r2SCAN predicts that Rh₂AuSn₄ intermetallic (space group No. 12) has a volume of 20.8 A^3/atom.

r2SCAN predicts that Sc₄SeS₂ (space group No. 166) has a volume of 19.8 A^3/atom.

vdW-DF3-opt2 predicts that SiTe (space group No. 160) has a volume of 25.0 A^3/atom.

r2SCAN predicts that La₂Ir₃Al intermetallic (space group No. 166) has a volume of 19.2 A^3/atom.

HSEsol predicts that LuAg₁₆Ga₇Al₈Se₃₂ (space group No. 82) has a volume of 24.4 A^3/atom.

HSE06 gives bixbyite V₂O₃ a volume of 10.3 A^3/atom. When V2O3 (R-3c) is measured, the volume is 9.91 Å³/atom (diffraction).

r2SCAN predicts that the strontium technetium oxide Sr₃TcO₆ (space group No. 14) has a volume of 14.6 A^3/atom.

r2SCAN gives Cu2CdSnTeS3 (space group Cm) a volume of 23.2 A^3/atom.

r2SCAN+rVV10 gives the barium iron fluoride BaFeF₅ (space group No. 19) a volume of 13.8 A^3/atom. In experiments on BaFeF5 (P21/c), the volume is 15.30 Å³/atom (diffraction).

r2SCAN predicts that the sodium yttrium selenide NaYSe₂ (space group No. 166) has a volume of 25.6 A^3/atom.

r2SCAN predicts that Dy₅AsS₅ (space group No. 12) has a volume of 23.5 A^3/atom.

r2SCAN gives Ba₂Mg(BO₃)₂ (space group No. 166) a volume of 12.4 A^3/atom. As measured, Ba2Mg(BO3)2 (R-3m) has a volume of 12.38 Å³/atom (diffraction).